Calculated properties

Calculations on V7Pt (I4/mmm) with MACE-MPA-0 (machine-learned potential) yield an atomic volume of 13.6 Å³ per atom. Calculations on cubic MgLaYAl (P-43m, cubic) with MACE-MPA-0 (machine-learned potential) yield an atomic volume of 27.2 Å³ per atom. With LDA, we obtain for Sn3CuO4 (Amm2) an atomic volume of 16.4 Å³ per atom. With PBEsol, we obtain for tetragonal Pd5SnPb (P4/mmm, tetragonal) an atomic volume of 17.5 Å³ per atom. With HSE06, we obtain for hexagonal TaCu3 (P6_3/mmc, hexagonal) an atomic volume of 13.5 Å³ per atom. Calculations on tetragonal CoSn2 (I4/mcm, tetragonal) (+0.8% equibiaxial strain in (100)) with vdW-DF2 yield an atomic volume of 21.1 Å³ per atom. Experimentally, unstrained CoSn2 (I4/mcm) has a volume of 18.42 Å³/atom (diffraction). Calculations on tetragonal LiIn5S4Se4 (P-42m, tetragonal) (-2% [110] uniaxial strain) with r²SCAN yield an atomic volume of 26.7 Å³ per atom. With r²SCAN+rVV10, we obtain for tetragonal IrGa4Al (I4/mcm, tetragonal) an atomic volume of 16.4 Å³ per atom. With PBEsol, we obtain for orthorhombic La3LuCo4Sn2 (Amm2, orthorhombic) (at a pressure of 4.5 GPa) an atomic volume of 19.2 Å³ per atom. Calculations on tetragonal MgHfPtZn (P4_2/mmc, tetragonal) (+2.4% equibiaxial strain in (001)) with r²SCAN+rVV10 yield an atomic volume of 17.0 Å³ per atom. Calculations on tetragonal YSc4Ir5 (P4/mmm, tetragonal) (+1.6% equibiaxial strain in (001)) with PBEsol yield an atomic volume of 17.1 Å³ per atom. With PET-OMat-S (machine-learned potential), we obtain for Ti2Co (I4/mmm) an atomic volume of 14.3 Å³ per atom. Measurements on Ti2Co (Fd-3m) find a volume of 12.70 Å³/atom (diffraction).